Calculated properties

Sb2SeTe2 [R3m], sheet, 1 layer by DFT (LDA) (remark: doubtful) -> electron affinity 4.89 eV
FeCu [P4/mmm] by DFT-PBE -> net magnetic moment μ 1.34 μ_B/atom [lab value: FeCu (alloy, Fm-3m): saturation moment per atom = 1.162 μB (0 K, saturation magnetization)]
GeSi11 [Cm], neutral missing Si atom (site 9 of 11), cell size N_atoms = 36 by DFT-PBE (remark: doubtful) -> total spin moment ms of the cell 0.500 Bohr magnetons, largest atomic spin magnetic moment 0.282 Bohr magnetons
CoPtGeSi [Pmn21], (100) surface, 5.2 Å film by DFT (r2SCAN) -> γ_surf 1.81 J m-2
ordered Al0.25Ga0.75As (010) surface [Cm], 6.0 Å thick by HSE06@PBE -> calculated lowest direct bandgap 1.494 eV [lab value: Al0.25Ga0.75As (alloy, F-43m): band gap = 1.81 eV (film, 300 K, direct, reflectivity)]
PbSiC2 [R3m] by MACE-MPA-0 (machine-learned potential) -> average volume per atom 14.5 Å^3/atom
TaCo2Cu [P3m1] by PET-OMat-S (machine-learned potential) -> ΔHf 0.25 eV atom⁻¹
BiCuSeO (100) surface [P4/nmm], 7.8 Å thick by DFT-PBEsol -> γ_surf 0.52 J m-2
YScGaN3 [P3m1], neutral Y-on-Ga antisite, 24-atom cell, from the pure elements by DFT-PBE -> formation energy E_f -2.53 eV
Ga4AlPAs4 [Cm], neutral Al-on-Ga antisite (site 2 of 4), 30-atom cell, μi = μi(pure element) by DFT (r2SCAN) (remark: doubtful: it includes the strain energy of another functional's geometry) -> formation energy E_f -0.36 eV
TaNbCN [R3m] by rev-vdW-DF2 -> mean density of states in a window of roughly ±0.4 eV centred on EF 0.309 states/eV per atom
CdCuSb [F-43m], neutral Cd-on-Cu antisite, cell size N_atoms = 24 by DFT-PBE -> average outward breathing displacement of the defect's nearest neighbours 0.137 Å, largest displacement of a host atom 0.153 Å
IrNi2Cu [Pmmm] by MACE-MPA-0 (machine-learned potential) -> ΔHf 0.05 eV atom⁻¹
B2 NiAl [Pm-3m] by DFT-PBE -> mean density of states in a window of roughly ±0.2 eV centred on EF 0.416 states/eV per atom, Fermi-surface average of vF 7.303 10⁵ m/s
sulvanite-type Cu3TaSe4, neutral missing Cu atom, 32-atom cell, μi = μi(pure element) by r2SCAN+rVV10 (remark: doubtful: it includes the strain energy of another functional's geometry) -> formation energy E_f 1.09 eV
Nb2CN [Imma], neutral N-on-C antisite (site 2 of 2), cell size N_atoms = 32 by DFT (r2SCAN) -> average outward breathing displacement of the defect's nearest neighbours 0.076 Å, largest displacement of a host atom 0.085 Å
CdZnGa4O8 [F-43m] by PBE0@PBE -> calculated width of the largest electronic gap close to EF 4.349 eV, calculated energy separation between the highest filled and lowest empty states 4.349 eV
BiSbTe2Se, nanosheet by PET-OMat-S (machine-learned potential) -> ΔHf -0.22 eV atom⁻¹
FeCl2 [R-3m], sheet, 1 layer by DFT-PBE -> mean density of states in a window of roughly ±0.2 eV centred on EF 0.754 states/eV per atom, electron spin polarization in an energy window around EF -100 %, largest atomic spin magnetic moment 3.534 Bohr magnetons
FeCoNi [I4mm] by EAM (force field) -> bulk elastic modulus 155 GPa [lab value: FeCoNi (alloy, Fm-3m): bulk modulus = 177 GPa (from single-crystal sound velocities)]
ordered HgS0.5Te0.5 [R3m], substitutional Au impurity at the Hg site (next to 3 S and 1 Te), 1 out of 14 by LAK (remark: doubtful: it includes the strain energy of another functional's geometry) -> substitutional energy 0.55 eV
HfSSe [P2/m], nanosheet, 2 monolayers by MS2 -> electron affinity 5.29 eV
InAs [P3m1], neutral In vacancy, under +2% of biaxial strain in the (0001) plane, 36-atom cell by hybrid DFT (HSE06) -> total spin moment ms of the cell 3 Bohr magnetons, largest atomic spin magnetic moment 0.248 Bohr magnetons
BaSi2 [P6/mmm], substitutional As impurity at the Si site, 1 out of 24 by DFT-PBEsol -> mean density of states in a window of roughly ±0.4 eV centred on EF 0.527 states/eV per atom